Computed values

Calculations on rhombohedral Ba₂Rh₂Zn (space group No. 166) with r2SCAN+rVV10 yield a volume per atom of 32.4 Å3/atom.

With DFT-r2SCAN, we obtain for Ag2PbBr4 (space group C2/m) (+1.5% biaxial strain in the (010) plane) (remark: doubtful: it relaxed to a cell whose proportions differ from the given one's by over 8%) a volume per atom of 32.1 Å3/atom.

Calculations on monoclinic ordered NbS₁.₇₅Se₀.₂₅ (space group No. 8) with r2SCAN+D3(BJ) yield a volume per atom of 19.9 Å3/atom.

With DFT (LDA), we obtain for Na2CdSnCl6 (space group R3) an electron band mass of 0.77 m_e.

Calculations on 4H-SnS2 (space group P63mc) with sX-LDA yield a calculated band gap of 1.72 eV. When SnS2 (P63mc) is measured, the band gap is 2.22 eV (4-layer polytype, optical absorption).

Calculations on Y6Zn4AlGa (space group C2/m) with r2SCAN+SOC yield a volume per atom of 22.8 Å3/atom.

Calculations on triclinic ordered AgScSe₀.₅S₀.₅Te (space group No. 1) (on the lattice of Ag2In2SeSTe2) with DFT-HSE06 (remark: without LO-TO splitting) yield a highest phonon wavenumber at q = 0 (without LO–TO splitting) of 339 cm-1.

Calculations on trigonal HfW₂O₈ (hafnium tungstate) (space group No. 164) with HSE06+BSE yield an E_b (lowest direct exciton) of 1.352 eV, an energy of the first bright exciton of 4.086 eV and a refractive index at 589 nm including excitonic effects of 1.982.

Calculations on orthorhombic CaPbHf₂O₆ (space group No. 44) (+2% biaxial strain in the (100) plane) with DFT-PBEsol yield a volume per atom of 13.6 Å3/atom.

Calculations on trigonal Pb₃Sn₃S₄Se₂ (space group No. 156) (-1% uniaxial strain along [0001]) with PET-OMat-S (machine-learned potential) yield a lowest zone-centre optic mode frequency (negative when imaginary) of -25.52 cm-1.

Calculations on rhombohedral ordered Hg₀.₂Cd₀.₆Zn₀.₂Te (space group No. 160) with DFT (LDA) yield a hole effective mass (harmonic mean over directions) of 0.090 m_e.

With BEEF-vdW, we obtain for Na2MoOF5 (space group I4mm) a calculated band gap of 1.35 eV.

Calculations on monoclinic Sn₅Ge₄Si₃ (space group No. 8) with PET-OMat-S (machine-learned potential) yield a bulk modulus B_0 of 49 GPa.

Calculations on HfGe (space group P63/mmc) (started as wurtzite) with DFT-HSE06 yield a calculated band gap of 0.00 eV. Experiment gives HfGe (Pnma) a band gap of 0 eV (metallic, no gap).

Calculations on rhombohedral Ca₄N₂HI (space group No. 166) with DFT-r2SCAN yield a lowest zone-centre optic mode frequency (negative when imaginary) of 64.28 cm-1, a direction-averaged optical dielectric constant of 5.061, a directionally averaged long-wavelength refractive index of 2.250 and an extraordinary minus ordinary refractive index of -0.013.

Calculations on trigonal Ba₃SrNb₂O₉ (space group No. 164) (+1% uniaxial strain along [11-20]) with DFT-PBEsol yield a strain energy of 0.715 meV per atom and a σ (uniaxial, tension positive) of 1.476 GPa.

Calculations on Sn2Ge3 (space group Imma) with DFT-HSE06 yield a calculated band gap of 0.00 eV.

With PET-OMat-S+D3(BJ) (machine-learned potential), we obtain for rhombohedral Y₂GeBr₂ (space group No. 166) a formation enthalpy of -1.67 eV/atom.

Calculations on RuAuF6 (space group R-3) with DFT-r2SCAN (remark: not the ground state; doubtful) yield a hole effective mass (harmonic mean over directions) of 0.827 m_e.

With SCAN+rVV10, we obtain for YSI (space group Pmmn) a formation enthalpy of -2.23 eV/atom.

With DFT-HSE06, we obtain for orthorhombic BiSbO₃ (space group No. 33) (+3% uniaxial strain along [100], other dimensions held) a calculated direct gap E_g,dir of 3.359 eV.

Calculations on orthorhombic HfLuB₄ (space group No. 47) with DFT-r2SCAN yield a calculated band gap of 0.00 eV.

Calculations on monoclinic ZnSeF (space group No. 5) (+2.4% biaxial strain in the (001) plane) with DD-RSH-CAM yield a calculated direct gap E_g,dir of 3.957 eV.

Calculations on orthorhombic K₄Cu₃Ag (space group No. 25) with PET-OMAD-S (machine-learned potential) yield a bulk modulus B_0 of 14 GPa.